r²SCAN's bands fitted to HSE06's (with spin-orbit coupling) run on orthorhombic ordered Cd0.5Zn0.5Sb2 in P2_12_12_1, temperature: 600, bands: hse06, doping: 19 finished: band gap of the bands used, in HSE06 with spin-orbit coupling, negative for an overlap = 1.10 eV
HSEsol run on KAgTa2Si4O14 in Pc finished: energy of formation = -2.77 eV/atom
HSE06 hybrid DFT run on alpha-TeO2 finished: volume = 15.4 Å³/atom; vs experiment: volume 14.70 Å³/atom (diffraction)
r²SCAN+rVV10 run on monoclinic Cs2CdGeSe4 in C2/c finished: lattice thermal conductivity along a at 300 K by the Boltzmann equation in r2SCAN = 0.36 W/(m K), lattice thermal conductivity along b at 300 K by the Boltzmann equation in r2SCAN = 0.33 W/(m K), lattice thermal conductivity along c at 300 K by the Boltzmann equation in r2SCAN = 0.27 W/(m K), free path beyond which half of the heat is carried at 300 K by the Boltzmann equation in r2SCAN = 23.5 nm, mean lattice thermal conductivity with one isotope of each element at 300 K by the Boltzmann equation in r2SCAN = 0.32 W/(m K), share of the heat-carrying phonons' scattering that is by four-phonon collisions at 300 K by the Boltzmann equation in r2SCAN = 19.0 %
r²SCAN, for the best-conducting or the mean polarisation run on orthorhombic SrNb3O8 in Amm2 finished: energy of the lowest plasmon for the best-conducting or the mean polarisation = 1.80 eV
r2SCAN meta-GGA run on Ca4LaBiTa2O12 in P1, (1-11) surface finished: surface energy = 1.22 J/m2
r2SCAN meta-GGA run on DyCu2Ge2 in I4/mmm finished: energy of formation = -0.56 eV/atom
vdW-DF-cx run on tetragonal ordered Hg0.8Zn0.2 in I4/mmm finished: volume = 22.0 Å³/atom
r2SCAN meta-GGA run on monoclinic Ac2O2(O2) in C2/m finished: density = 8.10 g/cm³, cohesive energy = 6.05 eV/atom
r²SCAN+rVV10 run on TiSiSe3 in C2/m finished: energy of formation = -0.90 eV/atom
HSE06 hybrid DFT run on ScSbS3 in Pnma finished: computed band gap = 2.06 eV
r²SCAN+U run on triclinic V2W2O11 in P-1 finished: bulk modulus = 81 GPa
r2SCAN meta-GGA run on hexagonal MgCoB4 in P6/mmm finished: density = 4.14 g/cm³, energy above competing phases = 182 meV/atom, cohesive energy = 5.26 eV/atom, states at Fermi level = 0.32 per eV per atom
r²SCAN's bands fitted to HSE06's (with spin-orbit coupling) run on Sr2Sn in Pnma, temperature: 600, bands: hse06, carriers: electrons, doping: 19 finished: band gap of the bands used, in HSE06 with spin-orbit coupling = 0.57 eV
Ziman's formula (on r²SCAN's electron-phonon coupling, with PBEsol's spin-orbit correction) run on LuScTe2 in P-3m1, spin-orbit: if heavy finished: rise of the phonon-limited resistivity with temperature at 300 K in r2SCAN, with any correction for spin-orbit coupling = 0.350 % per K
r2SCAN meta-GGA run on Ca2LaTaO6 in P21 finished: net moment = 0.00 μB/atom
r2SCAN meta-GGA run on CrMnSi4 in Cmmm finished: bulk modulus = 199 GPa
r2SCAN meta-GGA run on LiSiC in P-3m1 finished: volume = 12.5 Å³/atom
r²SCAN+rVV10 run on monoclinic Cu2HgZnBr6 in C2 finished: computed band gap = 0.78 eV
r2SCAN meta-GGA run on CsAsP2O7 in C2 finished: energy of formation = -2.10 eV/atom
r2SCAN meta-GGA run on tetragonal Ta2VRe2(110) surface in I4/mmm finished: surface energy = 3.21 J/m2
r²SCAN+DMFT at 600 K with J = 0.5 eV and a fixed double counting run on cubic TaMnCo2 in Fm-3m, j: 0.5, double counting: fixed, bands: r2scan, kelvin: 600 finished: resistivity's change with a tenth of the assumed scattering rate = 14 %, paramagnet's power factor at 600 K by DMFT = 6.3 μW/(cm K²), paramagnet's electronic thermal conductivity at 600 K by DMFT = 13.8 W/(m K)
r2SCAN meta-GGA run on LiLaMg2 in P42/mmc, (111) surface finished: surface energy = 0.86 J/m2
HSE06 hybrid DFT run on cubic MgTiRuSi in F-43m finished: computed least direct gap = 1.59 eV